Calculated properties

Crystal & Symmetry & Case & Functional & Remark & Theoretical direct band gap [eV] & measured \\
\hline
monoclinic K$_3$Cr$_2$P$_3$S$_{12}$ & #14 & - & DFT (PBEsol) & - & 1.48 & - \\
monoclinic Bi$_2$CdS$_4$ & #12 & structure from r2SCAN with the rVV10 vdW correction & DD-RSH-CAM with spin-orbit coupling & - & 1.76 & - \\
tetragonal LaOCl & #129 & geometry optimized with r2SCAN & PBE0 & - & 6.44 & - \\
triclinic KSbSe$_2$ & #2 & structure from r2SCAN with the rVV10 vdW correction & hybrid DFT (HSE06) & - & 2.13 & - \\
La$_2$Hf$_2$O$_7$ pyrochlore & - & - & HSEsol & - & 5.86 & - \\
rhombohedral B$_4$C & #166 & - & PBE0 & - & 3.27 & band gap 2.1 eV (rhombohedral, 298 K, listed as direct) \\
Ba₂CuTeO₆ & C2/m & - & vdW-DF2 & it relaxed far from the starting structure & 0.76 & - \\
cubic perovskite CsCaCl3 & Pm-3m & - & HSEsol & - & 6.90 & - \\
Na2Mg(CO3)2 & R-3 & - & DFT (PBEsol) & - & 4.58 & - \\
h-YMnO$_3$ & #185 & - & DFT (PBE) & - & 0.62 & optical gap 1.28 eV (hexagonal, single crystal, 298 K, absorption edge) \\
Cs4Ge(P2Se6)2 & Pca21 & on the r2SCAN+rVV10 structure & PBE0 & it relaxed far from the starting structure & 2.82 & - \\
monoclinic Tl$_2$Hg$_3$Te$_4$ & #15 & - & r2SCAN0 & - & 2.41 & optical gap 0.9 eV (at an unstated temperature) \\
orthorhombic Rb(H$_2$SeO$_3$)(HSeO$_3$) & #19 & - & rVV10 & - & 3.85 & optical gap 4.84 eV (single crystal, 293 K, optical absorption edge) \\
monoclinic KOH & #14 & - & hybrid DFT (HSE06) & - & 5.45 & - \\
ordoñezite (ZnSb$_2$O$_6$) & - & - & r2SCAN+D4 & - & 1.74 & band gap 3.38 eV (tri-rutile, single crystal, optical absorption) \\
monoclinic KCu$_4$AsS$_4$ & #4 & geometry optimized with r2SCAN & LAK & - & 1.59 & - \\